Simulation summary

## Ba2N (space group R-3m), at 1 GPa
r2SCAN+rVV10 results
average DOS within approximately ±0.2 eV of the Fermi level: 0.567 states/eV per atom
Fermi velocity averaged over the Fermi surface: 2.983 10⁵ m/s

## CdSnSe$_2$ (space group P$\bar{4}$m2, No. 115), on the lattice of CdZnSe2
GGA-PBEsol results
remark: doubtful
average DOS within approximately ±0.2 eV of the Fermi level: 0.286 states/eV per atom

## θ-TaN, at 6 GPa
MS2 results
average DOS within approximately ±0.2 eV of the Fermi level: 0.028 states/eV per atom

## NiCuAl2 (space group P4/mmm)
GGA-PBEsol results
average DOS within approximately ±0.2 eV of the Fermi level: 0.238 states/eV per atom
Fermi velocity averaged over the Fermi surface: 9.085 10⁵ m/s
Voigt–Reuss–Hill shear modulus: 66.55 GPa
E$_{VRH}$: 174.5 GPa
elastic stiffness constant C$_{11}$: 279.9 GPa
elastic stiffness constant C$_{12}$: 45.24 GPa

## Nb$_3$WAl$_2$C$_2$ (space group P3m1, No. 156)
GGA-PBEsol results
average DOS within approximately ±0.2 eV of the Fermi level: 0.369 states/eV per atom

## ZnCu2Ge (space group Fm-3m)
LDA (VWN) results
average DOS within approximately ±0.2 eV of the Fermi level: 0.318 states/eV per atom
Fermi velocity averaged over the Fermi surface: 8.784 10⁵ m/s

## Zr3Hf (space group Pm-3m)
GGA-PBE results
average DOS within approximately ±0.2 eV of the Fermi level: 1.365 states/eV per atom
Fermi velocity averaged over the Fermi surface: 4.721 10⁵ m/s

## TiNbN$_2$ (space group P$\bar{3}$m1, No. 164)
GGA-PBE results
average DOS within approximately ±0.2 eV of the Fermi level: 0.375 states/eV per atom

## CuAl$_6$ (space group R$\bar{3}$, No. 148), on the lattice of AgAl6
DFT-LDA results
average DOS within approximately ±0.2 eV of the Fermi level: 0.378 states/eV per atom

## Ni2AgSn (space group Fm-3m)
r2SCAN meta-GGA results
average DOS within approximately ±0.2 eV of the Fermi level: 0.531 states/eV per atom
Fermi velocity averaged over the Fermi surface: 6.581 10⁵ m/s

## BaCd (space group Pm$\bar{3}$m, No. 221)
WC results
average DOS within approximately ±0.2 eV of the Fermi level: 0.708 states/eV per atom
Fermi velocity averaged over the Fermi surface: 6.332 10⁵ m/s
direction-averaged Drude plasma frequency: 4.674 eV
bulk resistivity × MFP, directional mean: 15.14 10⁻¹⁶ Ω m²

## Ta (space group Im-3m), at 3 GPa
r2SCAN meta-GGA results
average DOS within approximately ±0.2 eV of the Fermi level: 1.233 states/eV per atom
Fermi velocity averaged over the Fermi surface: 6.300 10⁵ m/s
direction-averaged Drude plasma frequency: 9.018 eV
bulk resistivity × MFP, directional mean: 4.255 10⁻¹⁶ Ω m²
expt.: Ta (Im-3m) at ambient pressure: plasma energy 7.2 eV (295 K, Drude fit)